When NbS4Se4W3 [P-6m2] (biaxially strained by -1% in the (0001) plane) is calculated with TM, the calculated band gap is 0.00 eV.
We ran HSE06 on GaSb2Se [C2/m] (initial structure: P-1) and found that its calculated band gap is 0.00 eV.
We ran HSE06 on NiO6Sr2Ta [Fm-3m] (FM ordering) and found that its calculated band gap is 0.00 eV.
When Ge3Hf4SiTi2 [Amm2] (uniaxially strained by +1.2% along [100]) is calculated with LDA, the calculated band gap is 0.00 eV.
We ran rev-vdW-DF2 on WSnPtS6 [P3m1] and found that its calculated band gap is 0.00 eV.
When CrN3VZr [P3m1] (biaxially strained by -0.75% in the (0001) plane) is calculated with PBEsol+DMFT, the calculated band gap is 0.00 eV.
When Cu4I3Cl [P-43m] is calculated with GFN1-xTB (tight binding), the calculated band gap is 2.31 eV.
When Ba2BrKO6 [Fm-3m] is calculated with LDA, the calculated band gap is 1.39 eV.
When Cd2HgS2Te [Cm] (at 2 gigapascals) is calculated with HSE06, the calculated band gap is 0.99 eV.
We ran HSE06 on Mg2HgZnSe3S [Cm] (at 4.5 GPa) and found that its calculated band gap is 2.47 eV.
When chalcopyrite AgGaS2 [I-42d] (+3.6% biaxial strain in the (100) plane, other dimensions held) is calculated with HSE06, the calculated band gap is 2.06 eV. Experimentally, unstrained AgGaS2 (chalcopyrite, I-42d) has a band gap of 2.69 eV (300 K, direct).
When Au6CoMnPd [Cm] is calculated with PBEsol+DMFT, the calculated band gap is 0.00 eV.
We ran GGA-PBEsol on Sr2MnGe2OS6 [P-421m] (spins ferromagnetic) and found that its calculated band gap is 0.90 eV. When Sr2MnGe2OS6 (P-421m) is measured, the band gap is 3.2 eV (powder, diffuse reflectance).
We ran HSE03 on Bi2Mn6Ni [P-62m] (under biaxial strain of -3% in the (10-10) plane, other dimensions fixed) and found that its calculated band gap is 0.00 eV.
We ran SCAN+rVV10 on PdSeTe [Pmn2_1] and found that its calculated band gap is 0.00 eV.
When CdPb2S4Sn [P4mm] (biaxially strained by +1% in the (001) plane) is calculated with PBE0, the calculated band gap is 1.09 eV.
When CNb2Si [P6_3/mmc] (biaxially strained by +2% in the (0001) plane) is calculated with OFR2, the calculated band gap is 0.00 eV.
When Ba2SnGeO6 [P4/mmm] is calculated with HSE06, the calculated band gap is 1.77 eV.
We ran MS1 on C2Cl4N3P [Cmcm] (under biaxial strain of +1.5% in the (010) plane, other dimensions fixed) and found that its calculated band gap is 4.17 eV.
When W5Co [Cmmm] (-0.75% uniaxial strain along [100]) is calculated with r²SCAN, the calculated band gap is 0.00 eV.
When Co8Pt [I4/mmm] is calculated with HSE06, the calculated band gap is 0.00 eV.
We ran PBEsol+DMFT on FeNi4Pt4 [I4/mmm] (-2.4% uniaxial deformation along [100], cell otherwise fixed) and found that its calculated band gap is 0.00 eV.
When CdCs4MgPb2 [C2/m] is calculated with WC, the calculated band gap is 0.16 eV.
We ran GW (G0W0 from r2SCAN) on Mg8O16Si3Ti [Pm] and found that its calculated band gap is 7.95 eV.
We ran rev-vdW-DF2 on Se2W [P-6m2] (shear strain of +5.4% between the [11-20] and [1-100] directions) and found that its calculated band gap is 1.01 eV. Experiment gives unstrained Se2W (phase not stated) a band gap of 1.2 eV (multilayer, approximate).
We ran sX-LDA on BGa2InP4 [P1] and found that its calculated band gap is 0.77 eV.
When Cl2HgSSb2Se [Cm] (under biaxial strain of +2% in the (100) plane, other dimensions fixed) is calculated with evGW0@r2SCAN, the calculated band gap is 2.40 eV.
We ran HSE06 on Cs2H2SSe [P-1] (at 1.5 gigapascals) and found that its calculated band gap is 3.95 eV.
We ran B3LYP on As6GaIn7P2 [Pmm2] (under biaxial strain of +2% in the (001) plane, other dimensions fixed) and found that its calculated band gap is 0.52 eV.
When CsRbK4I6 [C2/m] is calculated with BEEF-vdW, the calculated band gap is 3.97 eV.
When Al2InN4Sc [P3m1] (in the InGaAl2N4 lattice) is calculated with HSE06, the calculated band gap is 2.85 eV.
We ran AM05 on CY2 electride (shear strain of +1.8% between the [0001] and [11-20] directions) and found that its calculated band gap is 0.00 eV. Experimentally, unstrained CY2 (R-3m) has a band gap of 0 eV (metallic, no gap).